Simulation summary

crystal, space group, system, method, volume [Å^3/atom], expt.
MoVC2, R-3m, -, PET-MAD-S 1.6 (machine-learned potential), 9.7, -
CaCd2P2, P-3m1, -1.2% equibiaxial strain in (0001), PET-OMAD-S (machine-learned potential), 21.3, unstrained CaCd2P2 (P-3m1): volume 22.28 Å³/atom (diffraction)
niobium nitride (NbN), P-62m, -, DFT (r2SCAN), 11.5, NbN (Fm-3m): volume 10.57 Å³/atom (diffraction)
epsilon-iron monosilicide, -, -, DFT-PBEsol, 10.7, -
pyrite-type ruthenium disulfide, Pa-3, -, PET-OMAD-S (machine-learned potential), 14.5, volume 14.72 Å³/atom (diffraction)
dibarium nitride (Ba2N), R-3m, +1.2% equibiaxial strain in (0001), DFT (r2SCAN), 36.3, "unstrained Ba2N (R-3m): volume 35.03 Å³/atom (293 K, diffraction)"
rock-salt strontium sulfide, -, -0.75% equibiaxial strain in (001), PBE+D3(BJ), 26.5, unstrained SrS (Fm-3m): volume 27.27 Å³/atom (diffraction)
B3 beryllium selenide, -, under 20 GPa, MACE-MPA-0+D3(BJ) (machine-learned potential), 14.5, -
ordered Si0.5Ge0.5, P-6m2, +3.6% equibiaxial strain in (0001), MACE-MPA-0 (machine-learned potential), 23.1, -
Ti3CN2, I4/mmm, -, PET-OMat-S (machine-learned potential), 9.8, -
MgAg2In, Fm-3m, -, DFT (LDA), 17.6, -
D022-TiGa3, I4/mmm, -, DFT-PBE, 15.9, volume 15.75 Å³/atom (diffraction)